Calculated properties

- monoclinic CdBiS2Br (space group C2/m, #12): DFT (PBE) mean atomic volume 26 Å³ per atom [experiment: volume = 24.94 Å³/atom (293 K, diffraction)]
- rhombohedral Mg3Zn2O5 (space group R-3m, #166), uniaxial strain ε = +1.5% along [0001]: DFT (LDA) hole conductivity effective mass (directional harmonic mean) 1.152 m0
- rhombohedral RuNiSi4 (space group R-3m, #166), external pressure of 4 GPa: DFT (LDA) density of states within about 0.2 eV of the Fermi energy 0.340 states/eV per atom
- tetragonal ZrGa8 (space group I4/mmm, #139): PET-OMat-S (machine-learned potential) formation energy -0.1 eV per atom
- orthorhombic Cd4Mn2O7 (space group Cmce, #64): PBE+U formation energy -1.5 eV per atom
- monoclinic Pd2GeSi (space group P21, #4), -2.4% biaxial strain parallel to (001): PET-OMat-S (machine-learned potential) ΔE vs. the undeformed cell 1.260 meV atom⁻¹, average in-plane stress (σxx + σyy)/2 (tensile > 0) -0.517 GPa
- orthorhombic Ga2PSb (space group Ima2, #46): PET-MAD-S 1.6 (machine-learned potential) relative energy vs. R3m ordering -5.028 meV atom⁻¹
- rhombohedral Sc2B3N5 (space group R3m, #160): DFT (PBEsol) mean atomic volume 9 Å³ per atom
- SnGe3Te4 (space group Pm): rev-vdW-DF2 formation energy -0.1 eV per atom
- orthorhombic TiVGe2Si2 (space group F222, #22), under +3.38% shear between [001] and [100]: DFT (PBE) density of states within about 0.2 eV of the Fermi energy 0.357 states/eV per atom
- Fe2NiB (space group I-4), +1.5% biaxial strain in the (001) plane: DFT (PBEsol) (remark: doubtful) ΔE vs. the undeformed cell 5.661 meV atom⁻¹
- orthorhombic MgPd3 (space group Cmmm, #65): DFT (PBE) density of states within about 0.2 eV of the Fermi energy 0.671 states/eV per atom
- trigonal WVS2Te2 (space group P3m1, #156): PBE+D3(BJ) mean atomic volume 20 Å³ per atom
- rhombohedral Gd3YO6 (space group R-3, #148): PBE+U formation energy -3.9 eV per atom
- tetragonal GaInAl2N4 (space group P4/mmm, #123): PET-MAD-S 1.6 (machine-learned potential) mean atomic volume 10 Å³ per atom
- 2H-SiC (space group P63mc, #186), input structure: wurtzite (B4): GFN1-xTB (tight binding) relative total energy (R3m phase taken as zero) 27.40 meV atom⁻¹